Simulation summary

1. wurtzite aluminium nitride: HSE06@PBE computed widest gap near the Fermi level 5.541 eV, computed gap between filled and empty levels 5.541 eV; vs experimental value: band gap = 6.19 eV (7 K)
2. GeSi3O8 (space group P-4), neutral Si vacancy (site 1 of 2), 24-atom cell, from the pure elements: DFT-PBE (remark: doubtful: it includes the strain energy of another functional's geometry) formation energy 14.27 eV